At the r²SCAN level, Sr3S2Se (space group P-3m1, #164) shows a lowest optical phonon at the zone centre (negative if imaginary) of 83.99 cm⁻¹, a mean lattice thermal conductivity at 300 K of 6.953 W/(m K), a lattice thermal conductivity across the c axis at 300 K of 6.993 W/(m K), a lattice thermal conductivity along the c axis at 300 K of 6.874 W/(m K) and a mean lattice thermal conductivity at 300 K with a single isotope of each element of 7.072 W/(m K).
At the PBEsol+D3 level, Al2GaB2P5 (space group Cm, #8) (+1.5% [010] uniaxial strain) shows a calculated smallest direct gap of 0.526 eV.
At the EAM (force field) level, Co4CuAgAl2 (space group Cmmm, #65) (remark: doubtful: the cell and its end members may not have kept one structure) shows an energy of mixing from Co2CuAl and Co2AgAl in the I4/mmm structure of 10.33 meV/atom.
According to rVV10, GeSn2S2Se4 (space group P3m1, #156) (cell parameters taken from NbSn2S2Se4) has a lowest optical phonon at the zone centre (negative if imaginary) of 20.27 cm⁻¹.
At the MACE-MPA-0 (machine-learned potential) level, MgZn5S2Te4 (space group P3m1) shows a volume of 27.4 Å³ per atom.
According to HSE, Hg2Cd3SSe4 (space group Imm2, #44) has a calculated band gap of 0.80 eV.
According to r²SCAN, RbNa2F3 (space group Immm, #71) has a volume of 16.0 Å³ per atom.
According to GGA-PBEsol, CuAl3P2Se2 (space group P-4m2) has a hole mass (harmonic mean over directions) of 0.509 m_e, a shear modulus (Hill average) of 35.73 GPa, a Young's modulus (Hill average) of 93.34 GPa, an elastic constant C11 of 138.8 GPa and an elastic constant C12 of 39.57 GPa.
According to GGA-PBEsol, hcp Fe (space group P63/mmc) (remark: without LO-TO splitting) has a highest zone-center phonon frequency of 341 cm⁻¹.
According to HSEsol, MgHgTe2 (space group P3m1, #156) has a calculated smallest direct gap of 0.904 eV.
According to GGA-PBEsol, Hf2RhGa (space group P4/mmm, #123) (remark: without LO-TO splitting) has a highest zone-center phonon frequency of 174 cm⁻¹.
According to GFN1-xTB (tight binding), Ge-III (+1.5% equibiaxial strain in (001)) has a volume of 22.8 Å³ per atom. In the lab, unstrained Ge (P43212) shows a volume of 20.45 Å³/atom (diffraction).
At the optB88-vdW level, InGa3P2As2 (space group P3m1, #156) (P = 2 GPa) shows a calculated band gap of 0.29 eV.
According to r²SCAN, Sr4CdO5 (space group I4/mmm, #139) has a density of 5.509 g/cm³, a mean distance to the nearest neighbour of 2.444 Å, a lattice constant a of 3.607 Å, a lattice constant c of 25.15 Å and a mean distance from the Cd site to its 6 nearest neighbours of 2.490 Å.
At the PET-OMAD-S (machine-learned potential) level, SrTiPt2Ga (space group I-4m2) (-0.5% biaxial strain in the (001) plane) (remark: without LO-TO splitting) shows a highest zone-center phonon frequency of 247 cm⁻¹.
According to PET-MAD-S 1.6 (machine-learned potential), BaMgCu2P2 (space group P-3m1, #164) (+0.5% equibiaxial strain in (11-20)) has a volume of 18.7 Å³ per atom.
At the PET-OMAD-S (machine-learned potential) level, Ba3Ti2SnO9 (space group P-3m1, #164) shows a bulk modulus of 161 GPa.
At the GGA-PBEsol level, Sr3AsSb (space group Pmmn, #59) (remark: doubtful) shows a mean electronic relative permittivity of 9.440 and a long-wavelength refractive index (mean over directions) of 3.072.
According to GGA-PBEsol, Ba8Sb3P (space group Amm2) has a formation energy of -0.87 eV per atom.
According to HSE, SnSi4Ge2C (space group Pm, #6) (-1% equibiaxial strain in (001)) has a calculated band gap of 0.00 eV.
At the WC level, LiAlO2 (space group P3m1, #156) shows a calculated smallest direct gap of 5.710 eV.
According to HSE, In2Al2N3As (space group Pm, #6) (-3% equibiaxial strain in (001)) has a density of states within about 0.2 eV of the Fermi level of 0.081 states/eV per atom, an energy relative to the unstrained cell of 19.27 meV/atom and a mean in-plane stress, positive in tension of -7.098 GPa.
At the HISS level, CaGa2Si2 (space group P6_3/mmc, #194) (remark: doubtful) shows a density of states within about 0.2 eV of the Fermi level of 0.271 states/eV per atom.
At the r2SCAN+rVV10 level, BS (space group Fmm2, #42) shows a volume of 13.9 Å³ per atom.
At the r2SCAN+D4 level, Ga2SiS (space group I-42d, #122) (+1% [100] uniaxial strain) (remark: without LO-TO splitting) shows a highest zone-center phonon frequency of 415 cm⁻¹.
At the r²SCAN level, NaTlZnS2 (space group C2/m, #12) shows a formation energy of -0.89 eV per atom.
According to HSE, α-BeO (+1% [1-100] uniaxial strain) has a calculated band gap of 9.50 eV. When unstrained BeO (P63mc) is measured, the band gap is 10.6 eV.
According to GGA-PBEsol, chalcopyrite CuBSe2 (+1.5% equibiaxial strain in (001)) has an energy relative to the unstrained cell of 3.201 meV/atom and a mean in-plane stress, positive in tension of 2.021 GPa.
At the MGGAC level, Rb2CdF6 (space group Fm-3m) (remark: doubtful: a missing or small moment may come from starting with too little spin, or none) shows a calculated band gap of 0.00 eV.
At the DFT-LDA level, Li2CuAsS4 (space group I-42m, #121) shows a volume of 18.5 Å³ per atom.
According to vdW-DF2, Hf2ZrPbSe8 (space group P3m1, #156) has a density of states within about 0.4 eV of the Fermi level of 0.274 states/eV per atom.
At the r²SCAN level, Sr2PdH4 (space group I4/mmm, #139) (cell parameters taken from Ca2PdH4) shows a mean distance to the nearest neighbour of 2.018 Å and a mean distance from the Sr site to its 4 nearest neighbours of 2.294 Å.